First-principles data

With HSE06, we obtain for Mo substituting for Sn in rutile SnO2 [P42/mnm] (1 in 8) (remark: doubtful) a computed maximum gap around the Fermi energy of 1.012 eV. Measurements on undoped SnO2 (rutile, P42/mnm) find a band gap of 3.8 eV (powder, UV-vis-NIR diffuse reflectance).
With DD-PBE0, we obtain for a Se-for-Mo substitution (site 2 of 2) in α-MoNiO₄ (substituted fraction x = 1/4) a computed maximum gap around the Fermi energy of 2.866 eV, a computed E_LUMO − E_HOMO of 2.866 eV, a total spin moment per cell of 8 Bohr magnetons and a largest atomic spin magnetic moment of 1.695 Bohr magnetons. When undoped MoNiO4 (monoclinic alpha-MoNiO4, C2/m) is measured, the band gap is 2.35 eV (powder, UV-Vis absorption).
With r2SCAN, we obtain for AuKRbP [P2₁/m] a computed maximum gap around the Fermi energy of 1.116 eV and a computed E_LUMO − E_HOMO of 1.116 eV.
Calculations on Ga7AlN8 [P3m1] with ωB97X yield a computed maximum gap around the Fermi energy of 8.426 eV and a computed E_LUMO − E_HOMO of 8.426 eV.
Calculations on Ta₂Zn₃O₈ [C2/c] with HSE06 yield a computed maximum gap around the Fermi energy of 5.465 eV and a computed E_LUMO − E_HOMO of 5.465 eV. In experiments on it, the band gap is 4.5 eV (powder, UV-Vis diffuse reflectance).
Calculations on ordered In₀.₃₇₅Ga₀.₁₂₅Al₀.₅P [P3m1] with optB88-vdW yield a computed maximum gap around the Fermi energy of 0.862 eV and a computed E_LUMO − E_HOMO of 0.862 eV.
Calculations on BeCd3S4 [P-43m] with DD-RSH-CAM yield a computed maximum gap around the Fermi energy of 3.240 eV and a computed E_LUMO − E_HOMO of 3.240 eV.
Calculations on a neutral Ge-on-Mg antisite in Y₂MgGeO₆ [R-3] (40-atom supercell) with PBEsol yield a computed maximum gap around the Fermi energy of 2.532 eV and a computed E_LUMO − E_HOMO of 2.532 eV.
Calculations on a Sb-for-Zr substitution in ZrHf₂S₂Se₄ [P-3m1] (substituted fraction x = 1/4) with rVV10 yield a computed maximum gap around the Fermi energy of 0.469 eV and a computed E_LUMO − E_HOMO of 0.000 eV.
Calculations on a neutral Se monovacancy (site 2 of 2) in Cd₃SSeTe [Pm] (24-atom supercell) with DD-RSH-CAM yield a computed maximum gap around the Fermi energy of 1.932 eV and a computed E_LUMO − E_HOMO of 1.932 eV.
With HSE06+D3(BJ), we obtain for a neutral Pt monovacancy in PtHf₃Se₈ [P-3m1] (48-atom supercell) a computed maximum gap around the Fermi energy of 0.705 eV and a computed E_LUMO − E_HOMO of 0.000 eV.
Calculations on an As-for-Se substitution in ordered Mg₀.₂₅Zn₀.₇₅Se₀.₂₅Te₀.₇₅ [R3m] (substituted fraction x = 1/4) with HSE06 yield a computed maximum gap around the Fermi energy of 2.266 eV and a computed E_LUMO − E_HOMO of 0.000 eV.
Calculations on ordered In₀.₅Al₀.₅BN₂ [Pm] with LAK yield a computed maximum gap around the Fermi energy of 2.939 eV and a computed E_LUMO − E_HOMO of 2.939 eV.
With LDA, we obtain for Se substituting for S in RuPS [P21/c] (1 in 12) a computed maximum gap around the Fermi energy of 0.618 eV and a computed E_LUMO − E_HOMO of 0.618 eV.
Calculations on a P-for-Se substitution (site 1 of 2) in AlLa₅Se₈ [I-4] (substituted fraction x = 1/16) with N12 yield a computed maximum gap around the Fermi energy of 0.575 eV and a computed E_LUMO − E_HOMO of 0.000 eV.
With HSE06, we obtain for a Ca-for-Rb substitution (next to 3 Cu, 4 K, 4 Rb and 3 Sb) in CuK₂Rb₃Sb₂ [R-3m] (substituted fraction x = 1/12) a computed maximum gap around the Fermi energy of 0.808 eV, a total spin moment per cell of 1 Bohr magnetons and a largest atomic spin magnetic moment of 0.037 Bohr magnetons.